Calculated properties

Compound & Symmetry & System & Theory & Remark & Result & experimental value \\
\hline
MgAg2Mn2O6 & R-3 & - & HSE12s & - & computed band gap E_g 2.68 eV & - \\
tetragonal LiAgMoO4 & I-4 & - & MACE-MPA-0 (machine-learned potential) & - & Hill shear modulus 11.27 GPa; polycrystalline Young's modulus (Hill) 30.20 GPa; C11 39.34 GPa; C12 21.49 GPa; C13 29.69 GPa; C33 53.40 GPa & - \\
L10 AuCu & P4/mmm & - & HSE06 & doubtful: it relaxed to a cell whose proportions differ from the given one's by over 8% & average volume per atom 14.8 Å³/atom & volume 14.39 Å³/atom (diffraction) \\
trigonal YSc2Te3 & P-3m1 & - & HSE12s & - & computed band gap E_g 0.00 eV & - \\
orthorhombic CuC2N3 (copper(I) dicyanamide) & Cmcm & sheared by +3.6% between the [001] and [100] axes & HSE06+D3(BJ) & - & onset energy of strong light absorption (abs. coeff. 10/μm) 3.871 eV; R(589 nm) 13.18 %; n(589 nm) 2.140; 589 nm extinction coefficient 0.000; n(193 nm) 2.170; 193 nm extinction coefficient 1.341 & - \\
trigonal InGa2Al3As6 & P3m1 & uniaxial strain ε = +0.8% along [11-20] & r2SCAN & - & hole conductivity effective mass (directional harmonic mean) 0.265 m_e; ΔE vs. the undeformed cell 0.492 meV per atom; σ_uniaxial (tensile > 0) 0.866 GPa & - \\
trigonal Ti6O & P-31m & (11-20) in-plane biaxial strain of -2.4% & PBEsol & - & DOS within ~0.2 eV of E_F 0.774 states/eV per atom; ΔE vs. the undeformed cell 13.61 meV per atom; average in-plane stress (σ_xx + σ_yy)/2 (tensile > 0) -6.245 GPa & - \\
Hf3Si3N8 & C2 & - & GLLB-SC & - & computed band gap E_g 3.64 eV & - \\
trigonal Ga3Sc5N7P & P3m1 & keeping the Ga3Al5N7P lattice & PBEsol & - & computed band gap E_g 0.00 eV & - \\
hexagonal Na3LiGa4C4 & P-6m2 & - & SCAN+rVV10 & - & ΔH_f 0.30 eV/atom & - \\
Nb3VCr2Co2 & Pmm2 & - & HSE06 & - & computed band gap E_g 0.00 eV & - \\
monoclinic Zn4S2SeTe & Pm & - & HSE06 & - & computed band gap E_g 1.66 eV & - \\
monoclinic BaCu2InSe3S & Cm & uniaxial strain ε = -4.5% along [010] & PBEsol & - & average volume per atom 23.6 Å³/atom & - \\
tetrataenite (NiFe) & - & uniaxial strain ε = +1.5% along [110] & PBEsol & without LO-TO splitting & highest optical phonon frequency at Γ 301 cm-1 & - \\
rhombohedral LaInS2 & R-3m & - & rev-vdW-DF2 & - & computed direct gap E_g,dir 2.135 eV & - \\
Ti2MoWAg6Al6 & Fmmm & - & PBEsol & - & unit cell dimension a 7.976 Å; lattice parameter b 8.211 Å; unit-cell edge length c 15.54 Å; calculated density 7.731 g/cm^3; nearest-neighbor distance averaged over all atoms 2.745 Å; minimum distance from Al to its nearest neighbors 2.701 Å & - \\
trigonal NaLi2AcP2 & P-3m1 & uniaxial strain ε = +0.8% along [0001] & HSE06 & - & ⟨ε_⊥⟩ -0.132 % & - \\
monoclinic La2NiGaO6 & C2/m & collinear AFM, moments changing sign from one (110) plane to the next & HSE06 & doubtful: it includes the strain energy of another functional's geometry & energy with respect to the ferromagnetically initialized state -5.45 meV per Ni atom & - \\
monoclinic Cu2CdSiSe2Te2 & C2 & - & r2SCAN & - & hole conductivity effective mass (directional harmonic mean) 0.226 m_e; median energy of optical transitions 4.001 eV & - \\
rhombohedral V4TiC5 & R-3m & - & PET-OMat-S (machine-learned potential) & - & ΔH_f -0.56 eV/atom & - \\
EuI3O9 & P21/c & - & CHGNet 0.3.0 (machine-learned potential) & - & Hill shear modulus 7.81 GPa; polycrystalline Young's modulus (Hill) 21.26 GPa; Poisson's ratio from the Hill-averaged bulk and shear moduli 0.361; polycrystalline longitudinal sound velocity 2.597 km/s; shear sound speed (polycrystalline) 1.212 km/s; Debye temperature derived from elastic moduli 160.4 K & - \\
trigonal RbLiRhF6 & P312 & - & r2SCAN & - & frequency of the lowest Γ-point optical mode (negative values denote imaginary frequencies) -363.8 cm-1 & - \\
FeIr2Zn & R-3m & spins tetrahedral & LDA & - & magnetization M 0.00 Bohr magnetons per atom & - \\
TlInB2O6 & R-3 & -1% biaxial strain in the (11-20) plane & LDA & - & average volume per atom 10.7 Å³/atom & - \\
tetragonal TiPdAu & I4mm & uniaxial strain ε = -3% along [110] & r2SCAN+rVV10 & - & DOS within ~0.2 eV of E_F 0.450 states/eV per atom; mean magnitude of the group velocity on the Fermi surface 4.185 10⁵ m/s & - \\
NaBaVF6 & P312 & -0.5% biaxial strain in the (0001) plane & SevenNet-l3i5 (machine-learned potential) & - & ΔE vs. the undeformed cell 0.150 meV per atom; average in-plane stress (σ_xx + σ_yy)/2 (tensile > 0) -0.273 GPa & - \\
monoclinic CuMoO4 (copper molybdate) & C2/c & - & PBEsol & - & ΔH_f -1.53 eV/atom & CuMoO4 (P-1): formation enthalpy -1.63 eV/atom (298 K) \\
tetragonal Ti4CoCu8Al3 & P4/mmm & external pressure of 8 GPa & PBEsol+DMFT & - & computed band gap E_g 0.00 eV & - \\
CdSn2S3 & Cmmm & - & HSE06 & - & DOS within ~0.4 eV of E_F 0.082 states/eV per atom & - \\
Fe5PtPd3Ni & P4mm & - & r2SCAN & - & DOS within ~0.2 eV of E_F 0.610 states/eV per atom; near-E_F spin polarization -56.14 %; largest on-site spin moment 3.141 μB & - \\
tetragonal Al3NbMo4 & P4/mmm & (100) in-plane biaxial strain of -1.5% & mTASK & - & DOS within ~0.2 eV of E_F 0.502 states/eV per atom & - \\
rhombohedral MoCo3Si4 & R3 & (0001) in-plane biaxial strain of +0.5% & OFR2 & - & DOS within ~0.2 eV of E_F 0.743 states/eV per atom & - \\